DFT results

DFT-PBE run on hexagonal CsMgCl3 (P63/mmc), (11-20) surface, 14.9 Å film finished: calculated smallest direct gap = 4.700 eV; vs expt.: bulk CsMgCl3 (P63/mmc): band gap = 8.5 eV
WC run on Si2GeO6 (No. 5) (remark: doubtful: it includes the strain energy of another functional's geometry) finished: energy of mixing from SiO2 and GeO2 in the P3221 structure = 14.20 meV/atom